Relaxed structures from a DFT study of P on O's site in HfZrO4 (Cmmm)

They can include metastable forms and reference structures, such as a clean host or a free molecule. Learned potentials proposed many of the starting structures, and made any amorphous part.

A periodic cell (Hf12O47PZr12, charge +7), relaxed in r2SCAN with forces of up to 0.25 eV/Å left:
72
Lattice="6.855 -6.8707 0 -6.855 -6.8707 0 0 0 -9.7154" pbc="T T T"
P 1.568 -1.648 -9.059
O -3.907 -8.782 -8.382
O 3.345 -4.725 -8.162
O 0.319 -1.432 -8.163
O 3.358 -8.982 -8.114
O -0.033 -8.154 -8.094
Zr 3.377 -6.914 -8.101
O -0.12 -5.57 -8.142
O -3.288 -4.682 -8.101
Zr 0.073 -10.18 -8.04
Zr -3.111 -6.646 -7.954
Zr -0.379 -3.618 -7.975
O 0.127 -12.32 -7.942
O -1.473 -10.215 -6.613
O -4.688 -6.858 -6.601
O 4.847 -6.927 -6.578
O 1.225 -3.493 -6.588
Hf -6.79 -6.861 -6.497
O 2.138 -6.838 -6.466
O 1.273 -10.233 -6.443
Hf 3.313 -10.245 -6.419
O -2.006 -6.87 -6.381
Hf 0.103 -6.816 -6.43
Hf 3.308 -3.59 -6.424
O -1.431 -3.369 -6.356
O -0.003 -12.374 -4.975
Zr -0.201 -10.21 -4.917
O -3.531 -9.031 -4.926
O -0.02 -8.162 -4.896
Zr -3.512 -6.906 -4.86
Zr 3.545 -6.935 -4.872
O -3.498 -4.792 -4.893
O 3.409 -4.775 -4.851
O 0.079 -1.275 -4.902
O 3.424 -8.989 -4.831
O 0.042 -5.503 -4.836
Zr 0.068 -3.376 -4.836
Hf 0.022 -13.573 -3.452
O 1.304 -10.286 -3.389
Hf -3.475 -10.245 -3.255
O -2.092 -6.899 -3.275
Hf 0.027 -6.884 -3.312
O 2.095 -6.898 -3.317
Hf -3.474 -3.515 -3.282
O -1.383 -10.298 -3.226
O -4.791 -6.988 -3.209
O 4.849 -6.941 -3.189
O -1.371 -3.396 -3.241
O 1.281 -3.291 -3.123
O 0.142 -12.372 -1.833
Zr 0.14 -10.206 -1.775
O 3.312 -9.029 -1.665
Zr 3.324 -6.971 -1.696
Zr -3.325 -6.902 -1.707
O 3.31 -4.808 -1.682
Zr -0.165 -3.669 -1.691
O -0.026 -8.19 -1.637
O -0.016 -5.592 -1.62
O -3.448 -4.809 -1.598
O -3.313 -9.041 -1.547
O -5.212 -7.224 -0.186
O -1.224 -10.871 -0.059
O 4.781 -6.874 -0.058
Hf 3.636 -3.669 -0.147
O -1.359 -3.298 -0.056
O 1.307 -2.993 -0.078
Hf -0.354 -12.876 -0.026
O 1.309 -10.394 -0.018
Hf 3.373 -10.263 -0.045
O -2.123 -6.923 -0.007
Hf 0.006 -6.947 -0.014
O 2.057 -6.884 -0.022

A periodic cell (Hf12O47PZr12, charge +6, atomic moments summing to 0.5 μB), relaxed in r2SCAN with forces of up to 0.30 eV/Å left:
72
Lattice="6.855 -6.8707 0 -6.855 -6.8707 0 0 0 -9.7154" pbc="T T T"
P 1.663 -12.041 -8.977
O 0.344 -12.345 -8.219
O 3.354 -9.009 -8.162
O -3.864 -4.884 -8.248
O -3.29 -9.062 -8.119
O -0.139 -8.152 -8.135
Zr 3.371 -6.844 -8.107
O -0.013 -5.561 -8.108
O 3.379 -4.771 -8.113
Zr 0.007 -3.507 -8.099
O 0.031 -1.346 -8.104
Zr -0.369 -10.103 -7.989
Zr -3.127 -7.104 -7.989
O 1.226 -10.268 -6.614
O -4.718 -6.929 -6.615
O 4.836 -6.832 -6.57
O -1.46 -3.496 -6.573
O 2.113 -6.89 -6.482
O 1.267 -3.438 -6.485
Hf 0.044 -0.103 -6.462
O -1.438 -10.37 -6.38
Hf 3.328 -10.167 -6.445
Hf 0.082 -6.86 -6.445
O -2.031 -6.841 -6.401
Hf 3.3 -3.506 -6.437
O 0.075 -12.466 -4.934
Zr 0.069 -10.357 -4.862
O -3.498 -8.954 -4.906
O 3.374 -8.97 -4.872
O 0.03 -8.235 -4.885
Zr -3.534 -6.841 -4.875
Zr 3.518 -6.82 -4.889
O 0.003 -5.578 -4.864
O -3.55 -4.724 -4.938
Zr -0.145 -3.52 -4.904
O -0.002 -1.354 -4.906
O 3.378 -4.748 -4.837
Hf 0.009 -0.067 -3.377
O -1.381 -10.334 -3.277
Hf -3.5 -10.213 -3.28
O -2.086 -6.858 -3.307
Hf 0.029 -6.923 -3.296
O 2.087 -6.865 -3.319
Hf -3.471 -3.493 -3.276
O -1.39 -3.452 -3.253
O 1.293 -3.421 -3.329
O 1.285 -10.419 -3.168
O -4.784 -6.788 -3.2
O 4.812 -6.815 -3.236
Zr -0.176 -10.208 -1.713
O 3.354 -8.921 -1.726
Zr -3.291 -6.826 -1.723
Zr 3.336 -6.775 -1.705
O -0.017 -5.577 -1.672
O 3.365 -4.717 -1.684
Zr 0.06 -3.525 -1.711
O 0.044 -1.341 -1.735
O -3.451 -8.927 -1.588
O -0.015 -8.223 -1.6
O -3.371 -4.701 -1.577
Hf 3.618 -10.052 -0.17
O 4.721 -6.904 -0.05
Hf 3.365 -3.497 -0.052
O -1.293 -3.259 -0.052
Hf -0.235 -0.384 -0.08
O 1.374 -10.725 -0.007
O -1.358 -10.448 -0.039
O 2.055 -6.866 -0.034
O -2.106 -6.803 -0.013
Hf 0.014 -6.796 -0.034
O -4.947 -6.488 -0.027
O 1.325 -3.431 -0.026

A periodic cell (Hf12O47PZr12, charge +7), relaxed in r2SCAN with forces of up to 0.22 eV/Å left:
72
Lattice="6.855 -6.8707 0 -6.855 -6.8707 0 0 0 -9.7154" pbc="T T T"
O 4.715 -6.955 -9.71
Hf 0.05 -6.803 -9.713
O 2.084 -6.832 -9.703
O -1.329 -3.33 -9.667
O 1.406 -10.612 -9.561
O -2.094 -6.777 -9.648
O -4.957 -6.372 -9.433
P 1.649 -11.892 -8.707
Zr -0.801 -9.951 -8.092
O -2.9 -9.114 -8.057
Zr 3.385 -6.823 -8.057
O 0.03 -5.511 -8.074
O 3.435 -4.731 -8.078
Zr 0.091 -3.427 -8.086
O 0.044 -1.249 -8.104
O 3.319 -8.996 -8.047
O -0.011 -8.175 -8.05
O -3.855 -4.754 -7.99
O 0.361 -12.006 -7.863
Zr -3.161 -7.103 -7.947
O -4.706 -6.985 -6.562
O 4.831 -6.828 -6.502
O -1.294 -3.424 -6.479
O 1.35 -3.379 -6.46
O -2.027 -6.764 -6.402
Hf 0.101 -6.765 -6.404
O 2.128 -6.795 -6.431
Hf -3.195 -3.286 -6.402
Hf 0.033 -0.098 -6.386
O -1.39 -10.458 -6.301
Hf 3.345 -3.554 -6.334
O -3.569 -4.695 -4.957
O 0.128 -12.399 -4.88
O 3.402 -8.958 -4.861
O -3.425 -8.947 -4.866
O 0.064 -8.264 -4.918
Zr -3.515 -6.827 -4.835
Zr 3.514 -6.82 -4.824
O 0.04 -5.558 -4.781
Zr 0.031 -3.46 -4.793
O 0.03 -1.311 -4.822
Zr -0.161 -10.323 -4.673
O 3.393 -4.719 -4.724
Hf 3.383 -10.337 -3.265
O -2.066 -6.861 -3.251
O 2.094 -6.895 -3.264
O -1.386 -3.48 -3.264
Hf 0.033 -13.68 -3.238
O 1.301 -10.355 -3.208
Hf -3.512 -10.139 -3.187
Hf 0.061 -6.974 -3.235
O -4.724 -6.789 -3.158
O 4.81 -6.795 -3.207
O 1.315 -3.388 -3.196
O -1.373 -10.296 -3.136
O 3.381 -8.904 -1.712
Zr -3.26 -6.77 -1.667
Zr 3.369 -6.758 -1.668
O 3.345 -4.694 -1.657
Zr -0.057 -3.535 -1.657
O -0.01 -1.394 -1.706
Zr 0.007 -10.354 -1.611
O -0.017 -5.598 -1.64
O 0.008 -12.479 -1.517
O -3.493 -8.872 -1.495
O 0.037 -8.257 -1.517
O -3.405 -4.649 -1.519
O -1.442 -10.46 -0.15
Hf -0.203 -0.275 -0.158
Hf 3.59 -9.983 -0.121
Hf 3.314 -3.509 -0.057
O 1.309 -3.377 -0.009

A periodic cell (Hf12O47PZr12, charge +6, atomic moments summing to 0.4 μB), relaxed in r2SCAN with forces of up to 0.36 eV/Å left:
72
Lattice="6.855 -6.8707 0 -6.855 -6.8707 0 0 0 -9.7154" pbc="T T T"
O 4.713 -6.923 -9.704
O -2.095 -6.755 -9.657
Hf 0.035 -6.799 -9.714
O 2.075 -6.842 -9.699
O 1.338 -3.378 -9.696
O -1.32 -3.347 -9.685
O 1.404 -10.645 -9.567
O -4.898 -6.398 -9.518
P 1.664 -11.944 -8.77
O 3.341 -8.989 -8.073
O -0.079 -8.125 -8.057
Zr 3.383 -6.818 -8.058
O 0.029 -5.507 -8.068
O 3.394 -4.74 -8.063
Zr 0.059 -3.433 -8.077
O 0.029 -1.267 -8.109
O 0.338 -12.193 -8.029
Zr -0.606 -10.008 -8.008
O -2.976 -9.093 -8.039
O -3.87 -4.793 -8.026
Zr -3.136 -7.102 -7.939
O -4.707 -6.984 -6.566
O 4.832 -6.821 -6.5
O -1.369 -3.441 -6.489
Hf 3.544 -10.153 -6.4
O -2.028 -6.755 -6.374
Hf 0.094 -6.773 -6.396
O 2.123 -6.824 -6.43
Hf 3.337 -3.518 -6.354
O 1.319 -3.368 -6.449
Hf 0.036 -0.118 -6.391
O -1.409 -10.441 -6.275
O 0.149 -12.425 -4.891
O -3.448 -8.937 -4.855
O 0.049 -8.226 -4.884
O -3.571 -4.693 -4.922
Zr 0.007 -10.322 -4.75
O 3.396 -8.951 -4.845
Zr -3.528 -6.823 -4.829
Zr 3.514 -6.806 -4.825
O 0.037 -5.547 -4.78
Zr -0.021 -3.461 -4.8
O 0.01 -1.319 -4.817
O 3.368 -4.718 -4.747
O 2.092 -6.877 -3.255
Hf 0.024 -13.676 -3.231
O -1.358 -10.298 -3.22
O 1.33 -10.344 -3.165
Hf 3.399 -10.329 -3.242
Hf -3.479 -10.156 -3.2
Hf 0.043 -6.958 -3.223
O -4.739 -6.798 -3.152
O -2.076 -6.837 -3.246
O 4.8 -6.798 -3.205
O -1.374 -3.462 -3.227
O 1.325 -3.388 -3.221
Zr -0.084 -10.344 -1.654
O 3.398 -8.895 -1.689
Zr -3.277 -6.773 -1.66
Zr 3.359 -6.751 -1.654
O 0.005 -1.369 -1.675
O -0.001 -5.575 -1.631
O 3.382 -4.686 -1.635
Zr 0.008 -3.51 -1.646
O -0.018 -12.465 -1.535
O -3.46 -8.88 -1.505
O 0.011 -8.243 -1.523
O -3.401 -4.655 -1.523
O -1.391 -10.451 -0.065
Hf 3.601 -10.003 -0.118
Hf -0.207 -0.232 -0.126
Hf 3.364 -3.481 -0.021

A periodic cell (Hf12O47PZr12, atomic moments summing to 0.6 μB), relaxed in r2SCAN with forces of up to 0.21 eV/Å left:
72
Lattice="6.855 -6.8707 0 -6.855 -6.8707 0 0 0 -9.7154" pbc="T T T"
O -1.38 -10.294 -9.71
O -1.99 -6.987 -9.684
Hf 0.058 -6.916 -9.712
Hf 6.595 -6.949 -9.701
O 4.637 -6.822 -9.704
Hf -3.471 -3.645 -9.682
Hf 3.387 -3.507 -9.706
O -1.369 -3.44 -9.71
O -0.201 -12.416 -8.051
Zr -0.046 -10.331 -8.089
O -3.432 -8.974 -8.12
O 3.377 -9.015 -8.132
O 0.017 -8.199 -8.072
Zr 3.351 -6.923 -8.071
O 0 -5.565 -8.096
O 3.405 -4.775 -8.076
Zr -0.047 -3.469 -8.087
O 0.005 -1.326 -8.123
Zr -3.239 -6.874 -8.026
O -3.104 -4.733 -7.924
Hf -3.435 -10.279 -6.483
O 1.355 -10.349 -6.51
Hf 3.449 -10.254 -6.451
Hf -6.842 -6.865 -6.485
Hf 0.028 -6.878 -6.46
O 4.771 -6.939 -6.494
O -4.76 -6.847 -6.546
O 1.349 -3.433 -6.508
O -1.352 -10.26 -6.443
O -2.037 -6.897 -6.39
O 2.093 -6.881 -6.444
O -1.313 -3.328 -6.425
O 0.024 -12.428 -4.855
Zr 0.04 -10.305 -4.86
O -3.496 -8.983 -4.855
O 0.085 -8.201 -4.859
Zr 3.502 -6.865 -4.857
Zr -3.525 -6.839 -4.861
O 0.064 -5.524 -4.877
O 3.432 -4.76 -4.873
O -3.463 -4.74 -4.854
Zr 0.047 -3.406 -4.855
O 3.42 -8.958 -4.826
O 0.065 -1.3 -4.85
O -2.003 -6.854 -3.431
O -1.358 -10.277 -3.283
O 2.105 -6.865 -3.254
Hf 0.064 -6.849 -3.281
Hf 3.418 -3.469 -3.253
O -1.327 -3.396 -3.272
O 1.343 -10.336 -3.199
Hf 3.438 -10.291 -3.222
Hf -6.797 -6.871 -3.213
O -4.724 -6.898 -3.189
O 4.79 -6.915 -3.234
O 1.348 -3.441 -3.196
O -0.187 -12.405 -1.66
O -0.066 -8.18 -1.664
Zr -3.074 -7.001 -1.71
Zr 3.407 -6.943 -1.651
O -3.223 -4.795 -1.727
Zr -0.066 -10.316 -1.63
O -3.395 -9.015 -1.614
O 3.41 -9.031 -1.564
O -0.044 -5.569 -1.621
O 3.415 -4.786 -1.631
Zr -0.049 -3.459 -1.614
O -0.054 -1.331 -1.597
P -4.8 -6.119 -0.125
O 1.301 -10.247 -0.008
O 2.069 -6.881 -0.019
O 1.319 -3.449 -0.001

A periodic cell (Hf12O47PZr12, charge +5), relaxed in r2SCAN with forces of up to 0.32 eV/Å left:
72
Lattice="6.855 -6.8707 0 -6.855 -6.8707 0 0 0 -9.7154" pbc="T T T"
O -1.985 -6.954 -9.681
O 2.124 -6.843 -9.67
O 1.265 -3.582 -9.667
Hf 3.293 -3.63 -9.673
Hf 3.418 -10.254 -9.635
O 1.313 -10.234 -9.642
Hf 6.672 -6.962 -9.645
Hf 0.129 -6.643 -9.613
O 0.005 -12.382 -8.191
O -3.531 -8.972 -8.172
Zr -0.098 -10.207 -8.092
O 3.4 -9.015 -8.061
O 0.033 -8.131 -8.114
O -3.486 -4.833 -8.149
Zr -0.075 -3.4 -8.053
O 0.109 -1.273 -8.1
Zr -3.242 -6.914 -7.98
Zr 3.445 -6.899 -8.023
O -0.047 -5.504 -7.991
O 3.475 -4.784 -8.024
Hf 0.096 -13.602 -6.496
Hf 3.327 -10.392 -6.472
O 1.234 -10.316 -6.47
O -1.421 -10.179 -6.484
O 4.854 -6.903 -6.496
O -1.434 -3.426 -6.482
O 1.284 -3.41 -6.467
Hf 3.34 -3.369 -6.465
O -2.064 -6.946 -6.395
Hf 0.077 -6.919 -6.449
O 2.13 -6.876 -6.444
O -4.693 -6.839 -6.447
Zr -0.127 -10.226 -4.851
O 3.405 -9.004 -4.896
Zr 3.527 -6.887 -4.893
O -0.026 -5.51 -4.915
O 3.489 -4.781 -4.909
Zr -0.092 -3.424 -4.888
O 0.07 -1.287 -4.895
O -0.059 -12.387 -4.805
O -3.521 -8.994 -4.764
O 0.046 -8.152 -4.81
Zr -3.395 -6.906 -4.761
O -3.433 -4.796 -4.821
O 1.303 -10.263 -3.307
Hf 3.409 -10.247 -3.323
O 2.14 -6.852 -3.282
Hf 0.131 -6.684 -3.312
Hf 3.296 -3.619 -3.258
O 1.265 -3.545 -3.276
Hf -0.086 -0.105 -3.347
O -1.972 -6.985 -3.212
O 4.793 -6.889 -3.182
O -1.398 -3.399 -3.204
O -1.434 -10.046 -3.024
O -4.782 -6.679 -3.048
Zr 0.208 -10.215 -1.616
O -3.748 -9.171 -1.603
O 3.349 -9.049 -1.615
Zr -2.108 -8.129 -1.572
O 0.008 -8.11 -1.598
Zr 3.357 -6.952 -1.625
P -4.724 -6.092 -1.553
O 0.006 -5.513 -1.615
O 3.426 -4.87 -1.606
O -3.812 -4.806 -1.629
Zr -0.012 -3.403 -1.617
O 0.04 -1.271 -1.606
O 0.515 -12.427 -1.549
O -1.44 -10.025 -0.195
O 4.756 -6.904 -0.013
O -1.394 -3.406 -0.017

A periodic cell (Hf24O95PZr24, charge +7), relaxed in r2SCAN with forces of up to 0.11 eV/Å left:
144
Lattice="-13.71 0 0 -6.855 -6.8707 9.7154 -6.855 6.8707 9.7154" pbc="T T T"
O -4.772 -0.003 0.014
Zr -3.443 -0.062 1.649
Zr -9.977 0.251 1.796
O -15.691 -0.055 3.195
O -11.525 0.016 3.199
Hf -6.744 0.074 3.228
O -8.843 0.01 3.348
O -4.712 0.003 3.252
Hf -13.626 0.065 3.38
Zr -6.956 -3.327 4.795
O -6.831 -1.28 4.824
O -10.262 2.12 4.846
Zr -13.64 -3.415 4.936
O -17.132 -2.121 4.863
O -10.329 -2.136 4.85
O -13.619 -1.313 4.894
Zr -17.045 -0.011 4.873
Zr -10.306 -0.008 4.937
O -13.654 1.335 4.903
O -6.787 1.377 4.883
O -17.118 2.116 4.864
Hf -17.11 -3.459 6.449
O -5.511 -3.398 6.381
Hf -6.812 -0.003 6.405
Hf -17.145 3.484 6.422
O -15.041 -3.44 6.49
O -12.335 -3.43 6.531
Hf -10.259 -3.412 6.546
O -8.18 -3.417 6.473
O -15.751 -0.007 6.492
Hf -13.679 -0.009 6.538
O -11.592 -0.01 6.534
O -8.893 -0.01 6.478
O -4.739 -0.012 6.452
O -12.348 3.449 6.469
Hf -10.297 3.398 6.483
O -15.061 3.457 6.511
O -8.185 3.502 6.475
O -5.543 3.574 6.566
O -6.725 -5.513 7.89
Zr -6.722 -3.331 7.986
Zr -6.979 3.218 8.01
O -13.725 -5.547 8.109
O -17.194 -4.781 8.121
O -10.261 -4.802 8.077
Zr -13.713 -3.436 8.124
O -17.167 -2.124 8.077
O -13.693 -1.32 8.12
O -6.843 -1.314 8.094
Zr -17.125 -0.046 8.08
Zr -10.223 -0.02 8.13
O -6.8 1.3 8.106
O -13.682 1.354 8.09
O -17.201 2.107 8.053
O -10.191 2.105 8.102
Zr -13.637 3.46 8.073
O -10.29 4.739 8.099
O -17.116 4.762 8.119
O -13.699 5.566 8.098
O -10.166 -2.151 8.166
Hf -16.961 3.302 9.575
O -18.953 6.565 9.581
Hf -7.277 -5.905 9.727
O -8.06 -3.984 9.715
O -19.22 -3.49 9.711
O -12.33 -3.486 9.729
Hf -10.301 -3.527 9.73
Hf -17.119 -3.379 9.693
O -15.058 -3.429 9.72
Hf -20.528 -0.068 9.731
O -18.472 0.017 9.703
Hf -13.68 0.043 9.686
O -11.586 0.022 9.722
O -8.875 0.012 9.716
O -15.787 0.075 9.701
O -12.345 3.442 9.729
Hf -10.3 3.418 9.716
O -15.032 3.488 9.702
O -8.155 3.532 9.685
O -19.257 3.945 9.66
O -8.904 6.81 9.692
O -15.87 6.852 9.724
P -19.035 5.282 10.423
O -17.646 5.025 11.078
O -13.799 -5.536 11.327
O -17.138 -4.688 11.348
Zr -13.705 -3.418 11.328
O -10.161 -2.159 11.284
O -17.152 -2.072 11.326
O -20.552 -1.307 11.342
O -13.706 -1.316 11.274
Zr -17.126 0.025 11.318
Zr -10.227 -0.032 11.319
O -20.547 1.303 11.319
O -13.709 1.363 11.302
O -10.129 2.118 11.344
O -17.207 2.228 11.287
Zr -13.695 3.47 11.333
O -10.253 4.73 11.346
O -20.248 5.442 11.348
O -10.242 -4.817 11.351
Zr -20.432 -3.328 11.441
O -13.708 5.585 11.351
O -20.387 -5.471 11.542
Zr -20.898 3.23 11.491
Hf -13.695 -0.009 12.821
Hf -10.236 -3.464 12.925
O -12.332 -3.424 12.925
O -15.78 0.038 12.928
O -11.61 0.004 12.902
O -19.299 3.399 12.886
O -15.155 3.538 12.876
O -12.409 3.459 12.948
O -21.866 -3.43 12.952
O -19.18 -3.353 13.024
O -15.023 -3.393 12.97
Hf -17.093 -3.349 13
O -22.612 -0.007 12.964
Hf -20.533 -0.009 13.034
O -18.454 0.026 12.967
Hf -10.371 3.42 12.982
Hf -17.227 3.322 13.065
O -21.973 3.454 13.093
O -13.724 1.407 14.43
Zr -13.632 -3.366 14.534
O -10.28 -2.118 14.538
O -13.688 -1.264 14.508
Zr -10.295 -0.01 14.509
Zr -20.605 -3.407 14.612
O -17.095 -2.099 14.611
O -20.563 -1.309 14.601
Zr -17.083 -0.035 14.561
O -20.543 1.337 14.582
O -17.131 2.106 14.598
O -10.322 2.091 14.579
Hf -13.689 0.201 15.926
O -11.653 -0.077 16.18
O -22.653 0.006 16.178
Hf -20.543 0.031 16.211
O -18.468 -0.001 16.161
O -15.719 -0.046 16.233
Zr -23.926 0.002 17.703
Zr -17.213 -0.049 17.771
Hf -20.556 -0.001 19.424

A periodic cell (Hf24O95PZr24, charge +6, atomic moments summing to 0.4 μB), relaxed in r2SCAN with forces of up to 0.12 eV/Å left:
144
Lattice="-13.71 0 0 -6.855 -6.8707 9.7154 -6.855 6.8707 9.7154" pbc="T T T"
O -4.779 0.005 0.021
Zr -3.448 0.024 1.655
Zr -9.973 -0.241 1.781
O -11.546 -0.038 3.179
O -15.702 0.062 3.208
Hf -6.758 -0.035 3.255
O -4.724 -0.002 3.266
Hf -13.639 -0.097 3.384
O -8.861 0.017 3.357
O -10.357 2.133 4.848
O -17.13 -2.105 4.863
O -10.276 -2.115 4.854
O -6.809 -1.36 4.878
O -13.669 -1.329 4.907
Zr -17.063 0.018 4.886
Zr -10.322 0.012 4.938
O -13.625 1.308 4.871
O -6.834 1.296 4.866
O -3.452 2.133 4.887
Zr -13.661 3.423 4.939
Zr -6.93 3.369 4.862
Hf -17.139 -3.465 6.42
Hf -6.831 -0.02 6.442
O -8.195 -3.494 6.474
O -5.534 -3.533 6.546
O -15.054 -3.445 6.5
O -12.35 -3.438 6.466
Hf -10.302 -3.401 6.491
O -15.762 0.03 6.495
O -11.612 -0.001 6.53
O -8.916 -0.003 6.485
O -4.752 0.011 6.464
O -12.364 3.441 6.53
Hf -10.289 3.415 6.543
O -8.216 3.426 6.487
O -5.538 3.449 6.452
Hf -17.149 3.493 6.465
O -15.061 3.453 6.488
Hf -13.696 0.021 6.553
Zr -6.978 -3.329 8.009
O -17.172 -2.06 8.022
O -6.81 5.549 8.01
O -13.706 -5.558 8.101
O -10.293 -4.75 8.1
Zr -13.634 -3.456 8.068
O -10.218 -2.119 8.117
O -6.809 -1.35 8.139
O -13.69 -1.345 8.1
Zr -10.25 0.004 8.136
Zr -17.137 0.085 8.082
O -13.707 1.325 8.132
O -6.841 1.312 8.083
O -10.252 2.122 8.137
O -17.159 2.151 8.081
Zr -13.73 3.439 8.138
Zr -6.835 3.368 8.078
O -17.184 4.824 8.145
O -10.285 4.784 8.097
O -13.74 5.556 8.118
O -17.094 -4.706 8.15
Hf -16.926 -3.199 9.571
Hf -13.691 -6.859 9.723
O -15.837 -6.816 9.739
O -8.95 -6.826 9.717
O -18.659 -6.493 9.731
O -19.153 -3.85 9.747
O -8.152 -3.539 9.715
O -15.011 -3.448 9.714
O -12.347 -3.441 9.74
Hf -10.303 -3.446 9.727
O -15.799 -0.079 9.707
O -18.478 -0.005 9.709
Hf -13.693 -0.032 9.71
O -11.605 -0.035 9.737
O -8.895 0.009 9.722
Hf -20.543 0.078 9.721
Hf -17.147 3.399 9.7
O -15.08 3.435 9.726
O -19.225 3.467 9.716
O -12.366 3.474 9.738
Hf -10.286 3.473 9.732
O -8.166 3.611 9.714
Hf -7.077 6.478 9.68
P -18.897 -5.173 10.505
O -17.56 -4.903 11.236
O -20.21 -5.453 11.276
O -17.187 -2.179 11.309
O -13.717 -1.352 11.325
O -20.572 -1.273 11.33
Zr -17.134 0.004 11.331
Zr -10.243 0.016 11.331
O -20.551 1.335 11.344
O -13.728 1.314 11.308
O -17.149 2.089 11.332
O -10.233 2.131 11.324
Zr -13.731 3.424 11.328
O -17.131 4.704 11.348
O -10.268 4.794 11.345
O -13.816 5.555 11.348
O -13.709 -5.566 11.363
O -10.278 -4.747 11.361
Zr -13.694 -3.458 11.362
O -10.13 -2.131 11.35
Zr -20.552 3.395 11.358
O -20.506 5.559 11.395
Zr -20.901 -3.195 11.495
O -15.148 -3.508 12.911
O -19.312 -3.401 12.874
O -15.79 -0.029 12.946
Hf -13.708 -0.001 12.872
O -11.626 -0.015 12.918
O -12.36 3.44 12.932
Hf -10.272 3.46 12.93
O -12.411 -3.436 12.975
Hf -10.375 -3.434 12.99
O -22.625 0.02 12.977
Hf -20.541 0.05 13.021
O -18.468 -0.011 12.964
O -19.219 3.426 12.972
Hf -17.147 3.361 13.004
O -15.057 3.405 12.978
O -21.9 3.455 12.96
O -21.983 -3.463 13.089
Hf -17.215 -3.32 13.06
O -13.726 -1.362 14.515
Zr -10.316 0.013 14.518
O -13.69 1.289 14.536
O -10.299 2.122 14.548
Zr -13.662 3.401 14.529
O -17.167 -2.104 14.603
O -10.328 -2.082 14.579
O -20.548 -1.326 14.573
Zr -17.101 0.028 14.569
O -20.549 1.325 14.607
O -17.133 2.103 14.608
Zr -20.593 3.41 14.581
Hf -13.696 -0.105 16.016
O -22.64 0.021 16.161
Hf -20.537 -0.032 16.212
O -18.476 -0.001 16.178
O -15.755 0.025 16.219
O -11.636 0.073 16.227
Zr -23.871 0.043 17.712
Zr -17.2 0.024 17.784

A periodic cell (Hf12O47PZr12, charge +7), relaxed in r2SCAN with forces of up to 0.22 eV/Å left:
72
Lattice="6.855 -6.8707 0 -6.855 -6.8707 0 0 0 -9.7154" pbc="T T T"
Hf 3.881 -9.424 -9.7
O -2.138 -6.86 -9.68
O 2.055 -6.886 -9.705
O 1.365 -3.471 -9.71
Hf 3.403 -3.476 -9.693
O -1.209 -3.267 -9.707
O 1.284 -10.705 -9.603
O -1.355 -10.396 -9.623
O -4.937 -6.401 -9.572
P -4.487 -4.914 -9.644
O -3.556 -4.677 -8.42
O -3.45 -8.996 -8.078
O -0.059 -8.117 -8.055
O 0.01 -5.535 -8.082
O 3.397 -4.73 -8.07
O 0.1 -1.237 -8.101
Zr -0.175 -10.036 -7.988
Zr -3.276 -7.042 -7.957
Zr 3.265 -6.751 -7.998
Zr 0.115 -3.48 -8.034
O 3.239 -8.883 -7.924
O 1.273 -10.486 -6.575
O 4.823 -6.833 -6.55
O -1.393 -10.347 -6.455
O -4.793 -6.807 -6.528
O -1.42 -3.448 -6.545
Hf 3.352 -10.286 -6.429
O -2.098 -6.808 -6.407
Hf 0.013 -6.798 -6.388
O 2.072 -6.793 -6.392
O 1.285 -3.415 -6.372
Hf 3.355 -3.442 -6.396
Hf 0.002 -0.261 -6.3
O 0.011 -12.51 -4.887
Zr 0.022 -10.386 -4.861
O 3.348 -9.013 -4.854
O 0.031 -8.267 -4.901
Zr 3.535 -6.834 -4.854
O -3.485 -8.948 -4.844
Zr -3.553 -6.828 -4.831
O -0.074 -5.595 -4.771
O 3.436 -4.758 -4.84
O -3.485 -4.736 -4.847
Zr -0.186 -3.545 -4.809
O -0.044 -1.392 -4.73
O -1.397 -10.352 -3.279
Hf 3.331 -10.264 -3.273
Hf 0.025 -7.027 -3.254
O -2.079 -6.899 -3.269
O 2.069 -6.85 -3.313
O 1.3 -3.504 -3.294
Hf 3.347 -3.426 -3.281
Hf -0.003 -13.672 -3.204
O 1.258 -10.462 -3.154
O 4.765 -6.86 -3.188
O -4.749 -6.758 -3.112
O -1.457 -3.529 -3.115
O 3.237 -8.897 -1.756
Zr -0.227 -10.36 -1.675
Zr -3.236 -7.03 -1.707
Zr 3.274 -6.75 -1.714
Zr 0.097 -3.593 -1.668
O 0.101 -1.423 -1.712
O -3.45 -8.989 -1.585
O -0.01 -5.639 -1.644
O 3.441 -4.725 -1.606
O -0.172 -12.528 -1.462
O -0.052 -8.281 -1.543
O -3.638 -4.702 -1.206
Hf -0.201 -0.352 -0.168
O 4.634 -7.411 -0.005
Hf -0.014 -6.826 -0.002
